Simulation summary

r2SCAN+rVV10 predicts that CuPtMo2S6 (C2) has a V/N of 19.8 Å³/atom.

vdW-DF-cx gives PdSe2O7 (I4/m) a V/N of 16.8 Å³/atom.

r2SCAN+rVV10 gives Mn$_5$PtAs$_2$ (#5) a V/N of 15.4 Å³/atom.

HSEsol predicts that MgBeH$_4$ (#62) has a V/N of 8.6 Å³/atom.

r2SCAN+rVV10 gives AuP2 (C2/c) a V/N of 18.4 Å³/atom.

r2SCAN gives ScGe3N5 (P3m1) a V/N of 11.4 Å³/atom.

r2SCAN gives AlGe$_5$ (#166) a V/N of 22.7 Å³/atom.

r2SCAN+rVV10 predicts that MoMn$_3$As$_3$ (#2) has a V/N of 16.7 Å³/atom.

r2SCAN gives Zn$_3$MnVN$_4$ (#36) a V/N of 11.8 Å³/atom.

r2SCAN gives Ba$_2$AgC (#64) a V/N of 32.4 Å³/atom.

HSE06 gives NiCm$_2$HfAs$_2$F$_4$ (#156) a V/N of 15.9 Å³/atom.

r2SCAN predicts that rubidium hexafluorogermanate (#9) has a V/N of 18.9 Å³/atom. As measured, Rb2GeF6 (P63mc) has a volume of 16.35 Å³/atom (diffraction).